Computed values

| crystal | space group | case | method | result | experimental value |
|---|---|---|---|---|---|
| TiAl12 | Im-3 | - | SevenNet-0 (machine-learned potential) | E_f -0.14 eV atom⁻¹ | - |
| manganese(II) iodide (MnI2) | - | 2D slab | PBEsol+U | conduction band minimum below the vacuum level 3.17 eV | - |
| orthorhombic lithium tetrabromogallate (LiGaBr4) | Cmmm | using the LiAlBr4 cell parameters | PBE+D3(BJ) | hole effective mass mh* harmonically averaged over directions 1.052 m_e | - |
| Ni2SiO4 | Fd-3m | spins ferromagnetic | GGA-PBEsol | magnetic moment per atom 0.57 μ_B/atom | - |
| trigonal Al2 As1 P1 | P3m1 | uniaxial strain ε = +1.5% along [11-20] | DFT-LDA | volume per atom 21.3 Å^3/atom | - |
| tetragonal Ge3 Mo5 | I4/mcm | - | GGA-PBE | lattice parameter a 9.884 Å; cell length c 4.995 Å; mass per unit volume 9.496 g/cm³; average nearest-neighbor distance 2.570 Å | a = 9.845, c = 4.965 Å (single crystal, single-crystal diffraction) |
| PdPtSbI | P3m1 | - | SevenNet-0 (machine-learned potential) | wavenumber of the lowest-lying optical phonon at the Brillouin zone centre (negative if imaginary) 42.05 cm⁻¹ | - |
| arsenopyrite-type RuSbS | - | - | optB88-vdW | theoretical band gap 0.79 eV | - |